Calculated properties

Q: What does r2SCAN meta-GGA give for a sheet of PbO (+6% uniaxial strain in its plane, at right angles to a shortest lattice vector)?
A: The electron affinity is 1.81 eV.

In experiments on Ta3N5 (Cmcm), the volume is 12.73 Å³/atom (diffraction).
Task: estimate the PET-MAD-S 1.6+D3(BJ) (machine-learned potential) result for Ta3N5 (Cmcm).
Answer: volume 12.7 Å³ per atom

Task: estimate the DFT (PBEsol) result for NbWC2 (Pmm2).
Answer: theoretical band gap 0.00 eV

Q: What does PBE0 give for monoclinic ordered WS1.5Se0.5 (Cm)?
A: The theoretical band gap is 2.02 eV.

Task: estimate the WC result for 2H-CuAlO2 (P63/mmc).
Answer: theoretical smallest direct gap 2.462 eV

Task: estimate the DFT (PBE) result for monoclinic In2Cd3GeO8 (Cm) (+1.5% biaxial strain in the (001) plane).
Answer: longest distance from O to its first shell of neighbours 2.277 Å and strain normal to the (001) plane -2.453 %

In experiments on unstrained ScLaO3 (perovskite, Pnma), the density is 5.786 g/cm³ (from unit-cell volume).
Q: What does r2SCAN meta-GGA give for monoclinic ScLaO3 (C2/m) (-1.5% biaxial strain in the (100) plane)?
A: The lattice constant a is 13.76 Å, the lattice constant b is 3.833 Å, the lattice constant c is 6.096 Å, the density is 4.799 g/cm³, the mean distance to the nearest neighbour is 2.100 Å and the shortest distance from Sc to its first shell of neighbours is 1.986 Å.

When unstrained MnBaO3 (P63cm) is measured, the volume is 13.46 Å³/atom (diffraction).
Q: What does MACE-MPA-0 (machine-learned potential) give for hexagonal MnBaO3 (P63cm) (+0.5% uniaxial strain along [0001])?
A: The volume is 14.7 Å³ per atom.

Task: estimate the revPBE result for orthorhombic ordered Zr0.75Ti0.25O2 (Pmm2) (remark: doubtful).
Answer: mean electron mass 2.69 electron masses

Q: What does DFT (PBEsol) give for Ag2GaAlO4 (C2/m)?
A: The volume is 10.9 Å³ per atom.

Q: What does HSE06 hybrid DFT give for InAlSb2 (P3m1) (+1% biaxial strain in the (0001) plane, other dimensions held)?
A: The theoretical smallest direct gap is 0.919 eV.

In experiments on unstrained CuO (C2/c), the density is 6.43 g/cm³ (specific gravity).
Q: What does DFT (PBE) give for tetragonal CuO (P42/mmc) (-1.5% biaxial strain in the (001) plane)?
A: The lattice constant a is 2.901 Å, the lattice constant c is 5.215 Å, the density is 6.018 g/cm³, the mean distance to the nearest neighbour is 1.950 Å, the shortest distance from Cu to its first shell of neighbours is 1.950 Å and the longest distance from Cu to its first shell of neighbours is 1.950 Å.